DFT results

| Compound | Symmetry | Case | Theory | Remark | Result | observed |
|---|---|---|---|---|---|---|
| Pb8Se7Te | No. 12 | -2% biaxial strain in the (100) plane | MACE-MPA-0 (machine-learned potential) | - | V/N 30.3 Å3/atom | - |
| pentatitanium trisilicide | No. 193 | - | PET-OMAD-S (machine-learned potential) | - | formation energy per atom -0.84 eV per atom | formation enthalpy -577.8 kJ/mol (hexagonal) |
| indium mononitride | No. 187 | started as WC type | PBE+D3(BJ) | - | V/N 13.2 Å3/atom | InN (P63mc): volume 15.39 Å³/atom (diffraction) |
| Pb3HfZr2Se9 | No. 156 | - | MACE-MPA-0 (machine-learned potential) | - | lowest optical phonon frequency at Γ (imaginary shown as negative) -46.61 cm⁻¹ | - |
| ScCu3Se3 | No. 148 | +3% biaxial strain in the (0001) plane | DFT-r2SCAN | - | theoretical direct gap Eg,dir 1.331 eV | - |
| ZrSi3O8 | No. 5 | - | PBE+rVV10L+U | - | electron effective mass 0.64 m_e | - |
| LaLuAl2O6 | Imm2 | - | DFT-PBEsol | - | lowest optical phonon frequency at Γ (imaginary shown as negative) -62.09 cm⁻¹; average high-frequency dielectric constant 4.465; static refractive index n(0) averaged over directions 2.113 | - |
| YLaTaNbO8 | No. 3 | - | mBJ | doubtful | electron effective mass 2.93 m_e | - |
| FePd4 | No. 166 | - | MACE-MPA-0 (machine-learned potential) | - | V/N 14.9 Å3/atom | - |
| HfMn2Pd9 | No. 166 | - | DFT-PBE | - | theoretical lowest unoccupied minus highest occupied band energy on the Brillouin-zone sampling grid (can exceed the band gap, 0 if smaller than 0.1 eV) 0.00 eV | - |
| Hf3TaN4 | R-3m | - | vdW-DF-cx | - | V/N 11.3 Å3/atom | - |
| InAlO3 | R32 | -2.25% biaxial strain in the (11-20) plane | DFT-PBE | - | V/N 10.6 Å3/atom | - |